Calculated properties

Q: What does HSE06 give for CdB2O4 (P63)?
A: The calculated smallest valence-to-conduction band separation at the same k-point is 5.41 eV.

Q: What does HSE06 give for ordered In0.8Ga0.2Te (Cmcm, No. 63)?
A: The calculated energy gap is 1.02 eV.

Q: What does r2SCAN give for LiGdMgN2 (P3m1, No. 156) (remark: the magnetic order is undecided)?
A: The net spin moment is 1.40 Bohr magnetons per atom.

Q: What does r2SCAN give for a (131) slab of Re3CoB3 (Cmcm, No. 63) (spin polarization neglected)?
A: The surface energy per unit area is 2.31 J/m^2.

Task: estimate the r2SCAN result for NiCuZn2 (Fm-3m, No. 225).
Answer: modulus of elasticity in shear 40 GPa and modulus of elasticity 110 GPa

Task: estimate the HSE06 result for Ge4Se7F2 (C2, No. 5).
Answer: calculated energy gap 2.03 eV

Task: estimate the r2SCAN, against HSE06's band edges result for the H interstitial in Cs4Nb4Mo3O14 (P-6, No. 174).
Answer: donor transition level below the conduction band minimum 1.41 eV, acceptor charge transition level referenced to the VBM 0.36 eV, distance of the deepest charge transition level from the closer band edge 0.36 eV and H⁺ interstitial formation energy at the valence band edge 2.04 eV

Q: What does r2SCAN give for CaNd2Pt2 (R-3, No. 148) (remark: 4f moments left out)?
A: The net spin moment is 0.00 Bohr magnetons per atom.

Q: What does r2SCAN give for CsYSe2 (P63/mmc)?
A: The net spin moment is 0.00 Bohr magnetons per atom.

Q: What does r2SCAN give for La2AsO2 (P-3m1)?
A: The K0 is 91 GPa.

Task: estimate the r2SCAN+rVV10 result for a (111) slab of NaBeAlTe3 (Cc, No. 9).
Answer: surface energy per unit area 0.42 J/m^2

Q: What does r2SCAN give for Li2SrBr4 (C2/m)?
A: The calculated energy gap is 5.17 eV.

Q: What does PBEsol give for the (010) surface of V3O (C2/m)?
A: The vacuum work function is 4.26 eV.

Q: What does r2SCAN give for FeGe (P63/mmc)?
A: The net spin moment is 0.00 Bohr magnetons per atom.
Measurements on FeGe (cubic B20, P213) find a saturation moment per atom of 0.5 μB.

Q: What does HSE06 give for La4Pd2ThTe8 (I-4, No. 82)?
A: The calculated smallest valence-to-conduction band separation at the same k-point is 1.52 eV.

Q: What does r2SCAN give for Ir15Cu (Im-3m) (no spin)?
A: The formation energy from the elements is 0.02 eV atom⁻¹.